First-principles data

PBEsol run on monoclinic Ta5CrC6 (tantalum chromium carbide) (C2/m) finished: D(E) averaged from about 0.4 eV below to about 0.4 eV above EF = 0.406 states/eV per atom, spin polarisation near the Fermi level = 16.92 %, max. atomic spin moment ms = 1.826 μB
PBEsol run on monoclinic TiPt2NiSi4 (titanium platinum nickel silicide) (Pm), +1% isotropic strain within the (010) plane finished: cell length a = 5.520 Å, unit-cell edge length b = 3.429 Å, c lattice constant = 6.100 Å, crystallographic density Dx = 8.759 g/cm³, nearest-neighbor distance averaged over all atoms = 2.403 Å, shortest bond length from Ni to its first coordination sphere = 2.351 Å
r²SCAN run on trigonal As3Ga6NP2 (P3m1), lattice fixed to that of Al6NP2As3 finished: nearest-neighbor distance averaged over all atoms = 2.290 Å, average distance from the Ga site to the atoms in its nearest-neighbour shell = 2.340 Å
PBE run on zincblende GeSi finished: formation enthalpy = 0.03 eV/atom
PBE0@PBE run on rhombohedral Cl2KLiO8 (R-3m), under an applied pressure of 5 GPa finished: calculated minimum vertical band gap = 9.121 eV
LDA (VWN) run on SnReS4 (P-6m2) finished: D(E) averaged from about 0.2 eV below to about 0.2 eV above EF = 0.381 states/eV per atom
LDA run on hexagonal ZrSe (zirconium selenide) (P6_3/mmc) finished: D(E) averaged from about 0.2 eV below to about 0.2 eV above EF = 0.372 states/eV per atom
MACE-MPA-0 (machine-learned potential) run on orthorhombic CuInSnO4 (copper indium tin oxide) (Pmc2_1) finished: formation enthalpy = -1.28 eV/atom
optB86b-vdW run on ruthenium (Ru) (remark: without LO-TO splitting) finished: top zone-centre optical mode = 260 cm⁻¹
PBEsol run on rhombohedral MgCaO2 (magnesium calcium oxide) (R-3m) finished: mean atomic volume = 11.4 Å³/atom
SevenNet-0 (machine-learned potential) run on boron antimonide (BSb), freestanding sheet (remark: without LO-TO splitting) finished: top zone-centre optical mode = 476 cm⁻¹
PBEsol run on InGa3Se3S (P3m1), -2% biaxial strain in the (0001) plane finished: directionally averaged hole effective mass (harmonic mean) = 0.294 m0
r²SCAN run on B2 LiMg (Pm-3m), under an applied pressure of 1.5 GPa (remark: without LO-TO splitting) finished: top zone-centre optical mode = 353 cm⁻¹
PBE+D3(BJ) run on tetragonal InAlP2 (indium aluminum phosphide) (P-4m2) finished: mean atomic volume = 22.7 Å³/atom
HSE06@PBE run on monoclinic AlBN2 (Pm), -1.2% isotropic strain within the (001) plane finished: calculated minimum vertical band gap = 4.521 eV
PBE+D3(BJ) run on trigonal selenium (Se) (P3_121), +1.5% isotropic strain within the (0001) plane (remark: without LO-TO splitting) finished: top zone-centre optical mode = 206 cm⁻¹; vs lab value: unstrained Se (P3221): highest zone-centre phonon 237 cm⁻¹ (Raman-active A1 mode)
PBE run on monoclinic WTi2ZrN4 (tungsten titanium zirconium nitride) (P2/m), lattice fixed to that of CrTi2ZrN4 finished: D(E) averaged from about 0.2 eV below to about 0.2 eV above EF = 0.398 states/eV per atom
r²SCAN run on rhombohedral Be3S3SeZn (R3m) finished: C13 = 41.44 GPa, C33 = 193.4 GPa, C44 = 46.42 GPa, ν_VRH = 0.244, vL (polycrystal) = 6.790 km/s, transverse wave speed cT in a polycrystalline solid = 3.950 km/s
LDA run on hexagonal Al2BrP (P-6m2), under an applied pressure of 4 GPa finished: mean atomic volume = 22.2 Å³/atom
HSE06@PBE run on arsenic trisulfide (As2S3), freestanding sheet, +2% in-plane uniaxial strain perpendicular to the shortest lattice vector, other dimensions fixed finished: calculated minimum vertical band gap = 3.264 eV
HSE03 run on cubic SrTiO3 (Pm-3m), at 4 GPa finished: calculated minimum vertical band gap = 3.346 eV; vs lab value: SrTiO3 (perovskite, Pm-3m) at ambient pressure: smallest direct gap 3.75 eV (ellipsometry)
PBEsol run on tetragonal AsNi2SbZn2 (P4mm), uniaxial strain ε = -0.5% along [001] finished: D(E) averaged from about 0.2 eV below to about 0.2 eV above EF = 0.406 states/eV per atom, energy difference ΔE with respect to the unstrained lattice = 0.074 meV per atom, tension-positive uniaxial stress = -0.639 GPa
LDA run on NbMoS4 (P-6m2), at 1.5 GPa finished: D(E) averaged from about 0.2 eV below to about 0.2 eV above EF = 0.433 states/eV per atom
PET-OMat-S (machine-learned potential) run on orthorhombic InAl5Sb6 (indium aluminum antimonide) (C222), uniaxial strain ε = +2.4% along [100] finished: energy difference ΔE with respect to the unstrained lattice = 2.652 meV per atom, tension-positive uniaxial stress = 1.166 GPa